First-principles data

[PBEsol] TiSiC₂ (P3m1): enthalpy of formation = -0.1 eV atom⁻¹
[PBEsol] HfRuPdSi₂ (I4̄m2), at the lattice parameters of HfRuNiSi₂: average distance from each atom to its closest neighbor = 2.398 Å, average distance from the Pd site to its 4 nearest neighbors = 2.326 Å
[r2SCAN] AlB2-type YB₂, under 12 GPa pressure: V/N = 11 A^3/atom [observed: YB2 (P6/mmm) at ambient pressure: volume 12.12 Å³/atom (diffraction)]
[PBEsol] ordered Zr₀.₇₅Ti₀.₂₅N (Pm3̄m): electronic density of states near the Fermi level (within about 0.4 eV) = 0.391 states/eV per atom, VRH shear modulus G = 167.0 GPa, Hill Young's modulus E_H = 416.1 GPa, highest Γ-point phonon frequency of the simulation cell = 539.1 cm⁻¹, mixing energy relative to TiN and ZrN in the Fm3̄m structure = 54.31 meV/atom, Voigt-Reuss-Hill Poisson ratio ν_VRH = 0.245
[r2SCAN+rVV10] MgGeN₂ (R3m), biaxial ε_∥ = -1.5%, (0001) plane: computed energy gap = 0.8 eV [observed: MgGeN2 (Pna21): band gap 4.28 eV (film, optical transmittance)]
[PBE] Be (P6₃/mmc), biaxial ε_∥ = -0.75%, (101̄0) plane: electronic density of states near the Fermi level (within about 0.2 eV) = 0.060 states/eV per atom, intraband plasma frequency ω_p (isotropic average) = 5.736 eV, direction-averaged resistivity scaling figure of merit (ρ_0λ) = 18.96 10⁻¹⁶ Ω m², strain energy = 1.030 meV/atom, mean in-plane stress (negative in compression) = -2.618 GPa
[PBEsol] rock-salt PbSe: compression modulus = 54 GPa [observed: bulk modulus 47.7 GPa (cubic, from elastic constants)]
[PBEsol] Na₃Y₂LuS₆ (C2/m): V/N = 22 A^3/atom
[HSE06@PBE] Ca₂ZnN₂ (I4/mmm), biaxial ε_∥ = -0.8%, (001) plane: computed E_g^dir = 2.004 eV [observed: unstrained Ca2ZnN2 (crystalline Ca2ZnN2, I4/mmm): smallest direct gap 1.9 eV (powder)]
[r2SCAN] NbAl (I4₁/amd): electronic density of states near the Fermi level (within about 0.2 eV) = 0.504 states/eV per atom, average band velocity magnitude at E_F = 4.766 10⁵ m/s, intraband plasma frequency ω_p (isotropic average) = 4.524 eV, in-plane Drude plasma frequency = 3.825 eV, bare c-axis plasma frequency ω_p,c = 5.670 eV, direction-averaged resistivity scaling figure of merit (ρ_0λ) = 12.88 10⁻¹⁶ Ω m²
[r2SCAN] CaWO4 (I41/a): computed energy gap = 4.4 eV
[RPBE] delta-HfN: V/N = 12 A^3/atom [observed: volume 11.53 Å³/atom (diffraction)]
[GFN1-xTB (tight binding)] C (Fd-3m), -2% biaxial strain in the (001) plane: strain energy = 17.36 meV/atom, mean in-plane stress (negative in compression) = -25.70 GPa
[r2SCAN] rock-salt ScS (Fm3̄m): electronic density of states near the Fermi level (within about 0.2 eV) = 0.515 states/eV per atom, average band velocity magnitude at E_F = 7.507 10⁵ m/s, intraband plasma frequency ω_p (isotropic average) = 6.682 eV, direction-averaged resistivity scaling figure of merit (ρ_0λ) = 8.688 10⁻¹⁶ Ω m²
[AM05] B₃N₂P (I4̄m2), biaxial ε_∥ = +2%, (100) plane: V/N = 8 A^3/atom
[PET-OMat-S (machine-learned potential)] GaBAs₂ (R3m), biaxial ε_∥ = +2.4%, (0001) plane: strain energy = 10.75 meV/atom, mean in-plane stress (negative in compression) = 3.713 GPa